Computed values

Crystal & Symmetry & System & Theory & Result & experiment \\
\hline
defect stannite zinc gallium selenide & - & silicon incorporated on the gallium sublattice, 1 in 10 & optB88-vdW & calculated widest band gap in the vicinity of the Fermi level 1.062 eV; calculated gap between the highest occupied and lowest unoccupied levels 0.000 eV & undoped ZnGa2Se4 (defective stannite, I-42m): band gap = 2.44 eV (single crystal, 0 K, temperature-dependent optical absorption) \\
As$_{2}$Ba$_{2}$Mg & Cmc2$_{1}$ & cesium incorporated on the barium sublattice (7-fold site), 1 in 12 & r2SCAN+rVV10 & substitution energy 2.77 eV & - \\
InPd$_{2}$U$_{2}$(100) surface & P4/mbm & 11.2 Å film & SOGGA & total magnetic moment per atom 0.97 μB/atom & - \\
Nb$_{3}$Si$_{2}$ & P4/mbm & iridium incorporated on the niobium sublattice (6-fold site), 1 in 18 & rev-vdW-DF2 & DOS within ~0.4 eV of E$_{F}$ 0.570 states/eV per atom & - \\